EAM (force field) gives orthorhombic CuPdAg4 in Pmmm, #47 (remark: without LO-TO splitting) a highest-frequency Γ mode without LO–TO splitting of 191 cm-1. HSE gives WPt8 in I4/mmm (remark: without LO-TO splitting) a highest-frequency Γ mode without LO–TO splitting of 188 cm-1. PET-OMat-S (machine-learned potential) predicts that tetragonal Ta5Rh in P4/mmm, #123 (+2% biaxial strain in the (001) plane, other dimensions held) (remark: without LO-TO splitting) has a highest-frequency Γ mode without LO–TO splitting of 167 cm-1. GGA-PBEsol predicts that monoclinic TaMo2N in C2/m, #12 (on the lattice of TaV2N) (remark: without LO-TO splitting) has a highest-frequency Γ mode without LO–TO splitting of 850 cm-1. HSE gives tetragonal Mg2La2Pd in I4/mmm, #139 (on the lattice of Mg2Sc2Pd) (remark: without LO-TO splitting) a highest-frequency Γ mode without LO–TO splitting of 300 cm-1. GGA-PBEsol predicts that monoclinic HfNbSi2CGe3 in Cm, #8 (remark: without LO-TO splitting) has a highest-frequency Γ mode without LO–TO splitting of 626 cm-1. SevenNet-l3i5 (machine-learned potential) predicts that Ta4V3 in P6/mmm (remark: without LO-TO splitting) has a highest-frequency Γ mode without LO–TO splitting of 244 cm-1. HSE predicts that tetragonal KZn4P2As in P4/mmm, #123 (on the lattice of RbZn4P2As) (remark: without LO-TO splitting) has a highest-frequency Γ mode without LO–TO splitting of 308 cm-1. In experiments on unstrained LaNbO4 (monoclinic fergusonite, C2/c), the highest zone-centre phonon is 803.4 cm⁻¹ (powder, 300 K, Raman spectroscopy). r²SCAN gives m-LaNbO4 (+1.2% biaxial strain in the (001) plane) (remark: without LO-TO splitting) a highest-frequency Γ mode without LO–TO splitting of 806 cm-1. HSE predicts that orthorhombic Ba2Cu3Ga in Pmm2, #25 (remark: without LO-TO splitting) has a highest-frequency Γ mode without LO–TO splitting of 167 cm-1. GGA-PBEsol predicts that orthorhombic VMoSiGe in Pmm2, #25 (remark: without LO-TO splitting) has a highest-frequency Γ mode without LO–TO splitting of 404 cm-1. SevenNet-0 (machine-learned potential) gives tetragonal BeAg2TiSe4 in I-4, #82 (remark: without LO-TO splitting) a highest-frequency Γ mode without LO–TO splitting of 452 cm-1. HISS gives tetragonal Li3AgCl4 in I-42m, #121 (remark: without LO-TO splitting) a highest-frequency Γ mode without LO–TO splitting of 375 cm-1. HSEsol+SOC gives tetragonal W2Al in I4/mmm, #139 (on the lattice of V2Al) (remark: without LO-TO splitting) a highest-frequency Γ mode without LO–TO splitting of 401 cm-1. Experiment gives BiSeBr (Pnma) a highest zone-centre phonon of 180 cm⁻¹ (film, Raman). r²SCAN+D3(BJ) gives hexagonal BiSeBr in P63mc, #186 (+1.5% biaxial strain in the (0001) plane) (remark: without LO-TO splitting) a highest-frequency Γ mode without LO–TO splitting of 185 cm-1. SevenNet-0 (machine-learned potential) predicts that orthorhombic HfGeO4 in Cmmm, #65 (remark: without LO-TO splitting) has a highest-frequency Γ mode without LO–TO splitting of 767 cm-1. r²SCAN gives orthorhombic CdHgZnSe3 in Pmm2, #25 (remark: without LO-TO splitting) a highest-frequency Γ mode without LO–TO splitting of 218 cm-1. HSE gives cubic CaLaPdZn in F-43m, #216 (remark: without LO-TO splitting) a highest-frequency Γ mode without LO–TO splitting of 176 cm-1. r²SCAN predicts that triclinic InAu2AsS4 in P1, #1 (remark: without LO-TO splitting) has a highest-frequency Γ mode without LO–TO splitting of 366 cm-1. MACE-MPA-0 (machine-learned potential) gives rhombohedral ordered Ge0.8Sn0.2 in R3m, #160 (remark: without LO-TO splitting) a highest-frequency Γ mode without LO–TO splitting of 252 cm-1. As measured, Mg2SiO4 (Fd-3m) has a highest zone-centre phonon of 837 cm⁻¹ (spinel, powder, micro-Raman). GGA-PBEsol predicts that ringwoodite (Mg2SiO4) (remark: without LO-TO splitting) has a highest-frequency Γ mode without LO–TO splitting of 810 cm-1. GGA-PBEsol predicts that rhombohedral ZnAl4Sb4S in R3m, #160 (remark: without LO-TO splitting) has a highest-frequency Γ mode without LO–TO splitting of 429 cm-1. SevenNet-l3i5+D3(BJ) (machine-learned potential) gives orthorhombic CaIn2O4 in Cmcm, #63 (+1% biaxial strain in the (100) plane) (remark: without LO-TO splitting) a highest-frequency Γ mode without LO–TO splitting of 590 cm-1. r²SCAN predicts that cubic CdO2 in Pa-3 (remark: without LO-TO splitting) has a highest-frequency Γ mode without LO–TO splitting of 873 cm-1. GGA-PBEsol predicts that rhombohedral Rb4ZnSb2 in R-3m, #166 (remark: without LO-TO splitting) has a highest-frequency Γ mode without LO–TO splitting of 279 cm-1. Experiment gives unstrained Cu2O (cuprite, Pn-3m) a highest zone-centre phonon of 605 cm⁻¹ (single crystal, infrared reflectance with Kramers-Kronig transformation). rigid-ion Morse (force field) predicts that cuprite (Cu2O) (+3% shear strain between [110] and [001]) (remark: without LO-TO splitting) has a highest-frequency Γ mode without LO–TO splitting of 708 cm-1. r²SCAN+D3(BJ) predicts that triclinic Te2O3F2 in P-1, #2 (+2% biaxial strain in the (001) plane, other dimensions held) (remark: without LO-TO splitting) has a highest-frequency Γ mode without LO–TO splitting of 739 cm-1. HSE gives BeCu2BrCl3 in Cm (remark: without LO-TO splitting) a highest-frequency Γ mode without LO–TO splitting of 542 cm-1. PET-OMat-S (machine-learned potential) predicts that tetragonal Cs2AuCdI in P4/nmm, #129 (at 6 GPa) (remark: without LO-TO splitting) has a highest-frequency Γ mode without LO–TO splitting of 125 cm-1. PET-MAD-S 1.6+D3(BJ) (machine-learned potential) predicts that ZrSi5N8 in R-3m (remark: without LO-TO splitting) has a highest-frequency Γ mode without LO–TO splitting of 956 cm-1. r²SCAN gives cubic Ca2AuBi in Fm-3m, #225 (-1.5% biaxial strain in the (001) plane) (remark: without LO-TO splitting) a highest-frequency Γ mode without LO–TO splitting of 182 cm-1. HSE06+D3 predicts that rhombohedral SnCl3 in R-3, #148 (remark: without LO-TO splitting) has a highest-frequency Γ mode without LO–TO splitting of 380 cm-1.